DFT results

| Crystal | Symmetry | Case | Theory | Remark | Result | observed |
|---|---|---|---|---|---|---|
| Pb<sub>2</sub>FeLiO<sub>6</sub> | - | thin film exposing the (010) face, slab thickness of about 8 Å, indexed in the ordered cell, Pb atoms nearest the surface replaced with Zr | r²SCAN | - | vacuum work function 5.1 eV | - |
| triclinic Mn<sub>2</sub>MgP<sub>2</sub>O<sub>8</sub>F<sub>2</sub> | P1 | neutral vacant phosphorus site (Va<sub>P</sub>) (site 2 of 2), vs. pure elements, 30 atoms/cell | HSE06 | doubtful | E<sub>form</sub> 12.3 eV | - |
| Pd5Au2Te | I4/mmm | - | r²SCAN | - | lattice constant a 4.126 Å; c-axis lattice parameter 15.38 Å; density 13.37 g/cm3; mean distance to the closest neighbouring atom 2.811 Å; smallest interatomic separation 2.806 Å | - |
| rhombohedral TiCaO<sub>3</sub> | R-3 | nitrogen dopant on an oxygen site (N<sub>O</sub>), 1/24 substitution | HSE06 | - | calculated max. energy gap near E<sub>F</sub> 2.363 eV; calculated energy gap between occupied and unoccupied states 2.363 eV; net spin magnetic moment per cell 1 μB; highest spin moment of any atom 0.680 μB | undoped TiCaO3 (Pnma): band gap = 3.2 eV (powder, 295 K, UV-vis absorption) |
| CaCu2Bi2O4Se2 | I4/mmm | neutral Bi vacancy, 33-atom cell | rVV10 | - | electronic DOS in a window of about ±0.4 eV centered on the Fermi energy 0.809 states/eV per atom | - |
| hexagonal Al<sub>3</sub>AuSc<sub>2</sub> | P6<sub>3</sub>/mmc | (10-10) face, film 9.3 angstroms in thickness | r²SCAN | - | mean distance to the closest neighbouring atom 2.754 Å; slab thickness between the outermost nuclei 8.082 Å; smallest interatomic separation 2.509 Å | - |
| orthorhombic Mo<sub>2</sub>S<sub>3</sub>Te | Pmc2<sub>1</sub> | ultrathin sheet, 1-layer slab | LDA | doubtful | ionization energy 6.0 eV | - |
| monoclinic Al<sub>2</sub>InP<sub>3</sub> | Cc | sulfur dopant on a phosphorus site (S<sub>P</sub>) (site 3 of 3), 1/24 substitution | PET-MAD-S 1.6 (machine-learned potential) | - | ΔE<sub>sub</sub> -0.6 eV | - |
| PdZr<sub>6</sub>Se<sub>2</sub> | - | thin film exposing the (10-10) face, slab thickness of about 13 Å, indexed in the ordered cell, Zr atoms nearest the surface replaced with Ti | r²SCAN | - | electronic DOS in a window of about ±0.2 eV centered on the Fermi energy 0.648 states/eV per atom; DOS spin polarization near E<sub>F</sub> 11.48 %; highest spin moment of any atom 1.177 μB | - |
| Ga<sub>2</sub>InNi<sub>2</sub> | - | thin film exposing the (10-10) face, slab thickness of about 11 Å, indexed in the ordered cell, Ga atoms nearest the surface replaced with Al | MVS | - | electronic DOS in a window of about ±0.2 eV centered on the Fermi energy 0.437 states/eV per atom | - |
| trigonal SnGe<sub>5</sub> | P3m1 | neutral tin on the germanium site (Sn<sub>Ge</sub>) (site 5 of 10), 48-atom host supercell | HSE06 | - | calculated energy gap between occupied and unoccupied states 0.124 eV | - |
| hexagonal SnFe<sub>3</sub> | P6<sub>3</sub>/mmc | nickel dopant on an iron site (Ni<sub>Fe</sub>), 1/18 substitution | MS1 | - | electronic DOS in a window of about ±0.4 eV centered on the Fermi energy 0.565 states/eV per atom; DOS spin polarization near E<sub>F</sub> -14.75 %; net spin magnetic moment per cell 41.33 μB; highest spin moment of any atom 2.523 μB | - |